Computed values

Formula; Space group; System; observed; Functional; Remark; Result
CoFe; R-3m, #166; -; CoFe (phase not stated): band gap = 0 eV (metallic, no gap); r²SCAN; -; theoretical bandgap 0.00 eV
La4N2Se3; Pnnm, #58; (100)-oriented surface, 7.2-Å-thick slab; -; GGA-PBE; -; γ_surf 0.59 J/m^2
InCo; Pm-3m, #221; -; -; GGA-PBEsol; -; theoretical bandgap 0.00 eV
V2SiN2S2; P-6m2, #187; O dopant on a N site (O_N) (3-fold site), biaxially strained by -2.4% in the ordered crystal's own (0001) plane, 1 out of 8; -; r²SCAN0; doubtful: the step to a band edge, which was taken from another method's bands, may not hold here; theoretical HOMO-LUMO energy gap ΔE_HL 0.000 eV
Ni2In3; P-3m1, #164; -; -; r²SCAN; -; electronic DOS in a window of about ±0.2 eV centered on the Fermi energy 0.309 states/eV per atom
cubic strontium disilicide; -; Ga dopant on a Si site (Ga_Si), on 1 of 16 sublattice sites; -; GGA-PBE; -; theoretical HOMO-LUMO energy gap ΔE_HL 0.000 eV
Ti3NbAl2C2; P3m1, #156; Ge dopant on a C site (Ge_C) (next to 6 Ti), 25% Ge-doped; -; GGA-PBE; -; "unit cell dimension a 3.054 Å; lattice parameter c 14.74 Å; mean dopant–neighbour distance over the 6 closest atoms 2.763 Å; relative change in volume per atom 5.389 %"
In4TeSeS2; P3m1, #156; neutral vacant Te site (Va_Te), supercell of 32 atoms; -; r²SCAN; -; "theoretical largest energy gap near the Fermi level 0.625 eV; theoretical HOMO-LUMO energy gap ΔE_HL 0.625 eV"
CsAgO; I4/mmm, #139; -; -; GGA-PBE; -; "theoretical largest energy gap near the Fermi level 1.458 eV; theoretical HOMO-LUMO energy gap ΔE_HL 1.458 eV"
ZrMn4Al8; I4/mmm, #139; Ga dopant on an Al site (Ga_Al) (14-fold site), 12.5% Ga-doped; -; r²SCAN; -; "unit cell dimension a 8.627 Å; lattice parameter c 4.850 Å; mean dopant–neighbour distance over the 14 closest atoms 2.828 Å; relative change in volume per atom -0.071 %"
TiSi (titanium monosilicide); Cmmm, #65; (010)-oriented surface, 8.3-Å-thick slab; -; PET-OMAD-S (machine-learned potential); -; γ_surf 1.27 J/m^2
CsNaF2; R-3m; (11-20) surface, 3.8 Å film; -; HSEsol; -; valence band maximum below the vacuum level 7.21 eV
PtPdSi; I-4m2, #119; (100)-oriented surface, 6.0-Å-thick slab; -; r²SCAN; -; electronic DOS in a window of about ±0.2 eV centered on the Fermi energy 0.196 states/eV per atom
PtNiSi2; Pmc21, #26; -; -; r²SCAN+rVV10; -; electronic DOS in a window of about ±0.2 eV centered on the Fermi energy 0.216 states/eV per atom
α-LiGaO2; R-3m; -; "a = 2.911, c = 14.466 Å (powder); LiGaO2 (orthorhombic, class 2mm, Pna21): density = 4.19 g/cm³"; GGA-PBE; -; "unit cell dimension a 2.947 Å; lattice parameter c 14.62 Å; ρ 4.923 g/cm^3; average nearest-neighbour interatomic distance 2.060 Å; average distance from Ga to its 6 nearest neighbors 2.024 Å"
rutile vanadium dioxide; P42/mnm, #136; Fe dopant on a vanadium site (Fe_V), +1.6% biaxial strain in the (001) plane, 1/8 doping; -; GGA-PBEsol; doubtful; "electronic DOS in a window of about ±0.4 eV centered on the Fermi energy 0.516 states/eV per atom; degree of spin polarisation around E_F 55.19 %; net spin magnetic moment per cell 3.89 μ_B; highest spin magnetic moment among all atomic sites 0.809 μ_B"
zinc-blende gallium nitride; F-43m, #216; (110)-oriented surface, 8.0-Å-thick slab; -; PBEsol+D3(BJ); doubtful: it includes the strain energy of another functional's geometry; γ_surf 2.51 J/m^2
Cd2SiGeAs4; I-4; -; -; PBEsol+D3(BJ); -; theoretical HOMO-LUMO energy gap ΔE_HL 0.176 eV
CoCuSi4; R-3m, #166; -; -; GGA-PBE; doubtful: it includes the strain energy of another functional's geometry; formation energy from the elements -0.09 eV atom⁻¹
AlF3 (aluminum fluoride); Cmcm, #63; Cd dopant on an Al site (Cd_Al) (site 1 of 2), on 1 of 6 sublattice sites; -; PBEsol+D3(BJ); doubtful: it includes the strain energy of another functional's geometry; energy of substitution 9.11 eV
Ti3Mo3Al2C4; P3m1; Fe substituting for Mo (site 3 of 3), 1 in 12; -; SevenNet-0 (machine-learned potential); -; energy of substitution 0.59 eV
orthorhombic platinum silicide; Pnma, #62; (001)-oriented surface, 12.0-Å-thick slab; -; LDA (VWN); -; electronic DOS in a window of about ±0.2 eV centered on the Fermi energy 0.306 states/eV per atom
Si4Ge3C; Pm, #6; -; -; GFN1-xTB (tight binding); -; volume 19.8 Å³ per atom
ordered MgTe0.5Se0.5; R-3m, #166; -; -; HSE; -; theoretical bandgap 1.17 eV